PBE gives TiNbAlC [P-3m1] a lattice constant a of 3.091 Å and a lattice constant c of 13.87 Å.

PBEsol predicts that WMo [Cmme] has a lattice constant a of 3.141 Å, a lattice constant b of 4.448 Å, a lattice constant c of 8.900 Å, a density of 14.95 g/cm³, a mean distance to the nearest neighbour of 2.717 Å and a shortest distance between two atoms of 2.712 Å.

PBEsol gives ZrSiC2 [P3m1] a lattice constant a of 3.316 Å, a lattice constant c of 11.06 Å, a density of 4.520 g/cm³, a mean distance to the nearest neighbour of 1.980 Å and a shortest distance between two atoms of 1.851 Å.

PBE predicts that an iron atom occupying a ruthenium lattice site (next to 8 Al and 2 Co) in Ru2CoCuAl8 [P4/mmm] (1 in 8) has a lattice constant a of 5.993 Å, a lattice constant c of 5.455 Å, a mean distance from the doped site to its 10 nearest neighbours of 2.500 Å and a change in volume per atom of -0.805 %.

PBE gives Ni6GeSi [P4/mmm] a lattice constant a of 3.543 Å, a lattice constant c of 7.085 Å, a density of 8.454 g/cm³, a mean distance to the nearest neighbour of 2.479 Å and a mean distance from Si to its 12 nearest neighbours of 2.482 Å.

PBE gives a magnesium atom occupying an indium lattice site in InGaAl2N4 [P3m1] (1 in 4) a lattice constant a of 3.227 Å, a lattice constant c of 10.64 Å, a mean distance from the doped site to its 4 nearest neighbours of 2.042 Å and a change in volume per atom of -1.668 %.

When Ba2SiO4 (Pnma) is measured, a = 7.513, b = 5.772, c = 10.225 Å (diffraction, on the paper's own axes). PBEsol gives orthorhombic Ba2SiO4 a lattice constant a of 7.501 Å, a lattice constant b of 5.778 Å and a lattice constant c of 10.24 Å.

PBE gives Cd3ZnSe4 [Pmm2] a lattice constant a of 4.285 Å, a lattice constant b of 8.604 Å, a lattice constant c of 6.089 Å, a density of 5.314 g/cm³, a mean distance to the nearest neighbour of 2.584 Å and a mean distance from Se to its 4 nearest neighbours of 2.634 Å.

In experiments on Li2AgAl (F-43m), a = 6.35 Å. PBEsol gives Li2AgAl [F-43m] a lattice constant a of 6.245 Å, a density of 4.055 g/cm³, a mean distance to the nearest neighbour of 2.704 Å and a shortest distance between two atoms of 2.704 Å.

r2SCAN predicts that an aluminum atom occupying a scandium lattice site in InScGa2O6 [R3] (1 in 4) has a lattice constant a of 5.157 Å, a lattice constant c of 13.91 Å, a mean distance from the doped site to its 6 nearest neighbours of 1.976 Å and a change in volume per atom of -1.854 %.

Experiment gives PdCoO2 (R-3m) a = 2.83, c = 17.73 Å (3R delafossite, 300 K). PBEsol predicts that delafossite PdCoO2 [R-3m] has a lattice constant a of 2.815 Å, a lattice constant c of 17.69 Å, a density of 8.097 g/cm³, a mean distance to the nearest neighbour of 1.912 Å and a shortest distance between two atoms of 1.884 Å.

LDA gives AlB3P2As2 [R3m] a lattice constant a of 3.413 Å and a lattice constant c of 34.27 Å.